{"formula": "Cr3GaC2", "sg": "P63/mmc, #194", "xc": "r²SCAN", "elastic constant C13 [GPa]": 95.57, "elastic constant C33 [GPa]": 318.9, "elastic constant C44 [GPa]": 106.2, "largest spin moment on one atom [μB]": 1.881, "Poisson's ratio (Hill average)": 0.243, "longitudinal speed of sound in a polycrystal [km/s]": 7.176}
{"formula": "La4CoPdN4", "sg": "Cmmm, #65", "xc": "PBEsol+SOC", "net moment [μB/atom]": 0.15}
{"formula": "MnFe3", "sg": "R-3m, #166", "case": "+2.4% [0001] uniaxial strain", "xc": "MEAM (force field)", "volume [Å³/atom]": 12.0}
{"formula": "CoIn3", "sg": "P42/mnm, #136", "case": "(100) plane strained biaxially by +1.6%, remaining dimensions unchanged", "xc": "PET-MAD-S 1.6 (machine-learned potential)", "energy relative to the unstrained cell [meV/atom]": 5.353, "mean in-plane stress, positive in tension [GPa]": 2.510}
{"formula": "Mn2FeSn", "sg": "P4/mmm", "case": "on the lattice of Mn2FeGe", "xc": "DFT-LDA", "orbital moment of the most magnetic element [μB]": 0.036}
{"formula": "Mn2SeTe", "sg": "Pmmn, #59", "case": "+1% (001) biaxial strain", "xc": "r²SCAN", "remark": "not the ground state", "density of states within about 0.2 eV of the Fermi level [states/eV per atom]": 0.124, "spin polarisation near the Fermi level [%]": 47.06, "largest spin moment on one atom [μB]": 4.515, "energy relative to the unstrained cell [meV/atom]": 1.502, "mean in-plane stress, positive in tension [GPa]": 1.106}
{"formula": "Cu2GeSe3", "sg": "Cmc21", "case": "-1.5% biaxial strain in the (010) plane", "xc": "r²SCAN", "volume [Å³/atom]": 21.2, "experiment": "unstrained Cu2GeSe3 (Cc): volume 21.48 Å³/atom (293 K, diffraction)"}
{"formula": "Au3Ga", "sg": "Immm, #71", "xc": "GGA-PBEsol", "energy of formation [eV/atom]": -0.13}
{"formula": "NaFe2BiO6", "sg": "R3, #146", "case": "spin-unpolarized", "xc": "r²SCAN", "lattice constant a [Å]": 5.253, "lattice constant c [Å]": 12.75, "density [g/cm³]": 7.185, "mean distance to the nearest neighbour [Å]": 1.940}
{"formula": "Ga6As5Sb", "sg": "P3m1", "case": "on the lattice of Al6As5Sb", "xc": "r²SCAN", "remark": "doubtful: the gap is so narrow that the bands may be crossed or inverted", "theoretical smallest direct gap [eV]": 0.021}
{"formula": "Sn6H12N3OP", "sg": "R3m, #160", "xc": "MACE-MPA-0+D3(BJ) (machine-learned potential)", "energy of formation [eV/atom]": 0.14}
{"formula": "MgZn3Se4", "sg": "P-4m2, #115", "xc": "PET-OMat-S (machine-learned potential)", "bulk modulus [GPa]": 53}